{"compound": "VZr3N4", "space_group": "Pm-3m", "method": "LAK", "theoretical band gap Eg [eV]": 0.00}
{"compound": "HgCdPCl", "space_group": "Pmm2", "method": "PBE", "remark": "without LO-TO splitting", "highest Γ-point phonon frequency [cm^-1]": 362}
{"compound": "6H-SiC", "space_group": "P63mc", "system": "P63mc before relaxation", "lab value": "SiC (3C, F-43m): smallest direct gap = 6.0 eV (298 K)", "method": "HSE06", "theoretical lowest direct bandgap [eV]": 4.168}
{"compound": "ordered ZnSe0.5Te0.5", "space_group": "P2", "lab value": "ZnSe0.5Te0.5 (alloy, F-43m): band gap = 2.12 eV", "method": "LDA", "theoretical lowest direct bandgap [eV]": 0.391}
{"compound": "Hf2Ti7", "space_group": "Amm2", "system": "+3% uniaxial strain along [100], other dimensions held", "method": "SCAN", "N(E) within ~0.2 eV of EF [states/eV per atom]": 0.857}
{"compound": "zinc-blende GaP", "space_group": "F-43m", "system": "+1% uniaxial strain along [110]", "lab value": "unstrained GaP (F-43m): highest zone-centre phonon = 364.2 cm⁻¹ (far-infrared ellipsometry)", "method": "PBE+D3", "remark": "without LO-TO splitting", "highest Γ-point phonon frequency [cm^-1]": 350}
{"compound": "TaYBr7Cl", "space_group": "P1", "system": "(100) in-plane biaxial strain of +2.4%", "method": "PET-OMat-S+D3(BJ) (machine-learned potential)", "mean atomic volume [Å3/atom]": 33.2}
{"compound": "Cu4TlSe3", "space_group": "P4/mmm", "system": "ε_[001] = -2%, uniaxial", "method": "PBEsol", "mean atomic volume [Å3/atom]": 18.5}